{"formula": "Li3La3Pd2PtSi3", "sg": "Imm2", "xc": "HSE", "theoretical band gap [eV]": 0.45}
{"formula": "HfMoSi2C4", "sg": "P3m1", "case": "on the lattice of TiMoSi2C4", "xc": "r²SCAN", "theoretical band gap [eV]": 0.00}
{"formula": "MoPt3Se6Te2", "sg": "#25", "xc": "r2SCAN+rVV10", "theoretical band gap [eV]": 0.00}
{"formula": "AuCa2Ge2", "sg": "#12", "xc": "BEEF-vdW", "theoretical band gap [eV]": 0.00}
{"formula": "O8Pd4Sr", "sg": "#166", "xc": "HSE", "theoretical band gap [eV]": 0.00}
{"formula": "Au2MnRh5", "sg": "#139", "xc": "r²SCAN", "remark": "not the ground state", "theoretical band gap [eV]": 0.00}
{"formula": "Ir2Pd3RuSi3", "sg": "#38", "case": "on the lattice of RuPd3Ni2Si3", "xc": "rVV10", "theoretical band gap [eV]": 0.00}
{"formula": "CoGeMn2", "sg": "#123", "xc": "HSE", "remark": "doubtful: it relaxed to a cell whose proportions differ from the given one's by over 8%", "theoretical band gap [eV]": 0.00}
{"formula": "Ca2InSbO6", "sg": "R3", "observed": "Ca2InSbO6 (P21/c): band gap 4.5 eV (powder, diffuse reflectance)", "xc": "HSE", "theoretical band gap [eV]": 3.91}
{"formula": "Mg4Pb4SSe4Te3", "sg": "#1", "xc": "HSE", "theoretical band gap [eV]": 1.13}
{"formula": "Fe4IrAl5", "sg": "P4/mmm", "case": "+1.6% biaxial strain in the (001) plane, other dimensions held", "xc": "PBEsol+DMFT", "theoretical band gap [eV]": 0.00}
{"formula": "BiGeScSe2Y3", "sg": "#6", "xc": "HSE", "theoretical band gap [eV]": 0.00}
{"formula": "C7H8N4S", "sg": "#4", "case": "-2% biaxial strain in the (001) plane", "xc": "HSE06+D3", "theoretical band gap [eV]": 3.65}
{"formula": "AuSn", "sg": "#166", "observed": "AuSn (B8_1, P63/mmc): band gap 0 eV (a metal, no gap)", "xc": "HSE12", "remark": "doubtful: it relaxed to a cell whose proportions differ from the given one's by over 8%", "theoretical band gap [eV]": 0.00}
{"formula": "Pd2Si2TiZr", "sg": "#160", "case": "+0.8% biaxial strain in the (11-20) plane", "xc": "DD-r2SCANH", "theoretical band gap [eV]": 0.98}
{"formula": "C2Cr3N2Nb", "sg": "#12", "xc": "PBEsol+DMFT", "theoretical band gap [eV]": 0.00}
{"formula": "B4Fe3Mn", "sg": "#8", "xc": "PBEsol+DMFT", "theoretical band gap [eV]": 0.00}
{"formula": "Ge3Hf5", "sg": "#193", "case": "at 4 GPa", "observed": "Ge3Hf5 (P63/mcm) at ambient pressure: band gap 0 eV (metallic, no gap)", "xc": "r²SCAN", "theoretical band gap [eV]": 0.00}
{"formula": "AlO6ScY2", "sg": "#12", "xc": "SCAN", "theoretical band gap [eV]": 4.85}
{"formula": "Cl8Ge3", "sg": "#219", "case": "at 2 GPa", "xc": "M05", "theoretical band gap [eV]": 5.57}
{"formula": "ytterbium oxysulfide", "sg": "#164", "xc": "HSE", "remark": "doubtful: two programs disagree under PBEsol; 4f levels left out", "theoretical band gap [eV]": 4.16}
{"formula": "AsB3N2", "sg": "#155", "xc": "GFN1-xTB (tight binding)", "remark": "doubtful: it relaxed to a cell whose proportions differ from the given one's by over 8%", "theoretical band gap [eV]": 1.61}
{"formula": "Nb2PtS8Ti", "sg": "#156", "case": "at 3 GPa", "xc": "r2SCAN+D3(BJ)", "theoretical band gap [eV]": 0.00}
{"formula": "YAuOS", "sg": "Cmme", "case": "-1% biaxial strain in the (001) plane", "xc": "evGW@r2SCAN", "theoretical band gap [eV]": 0.89}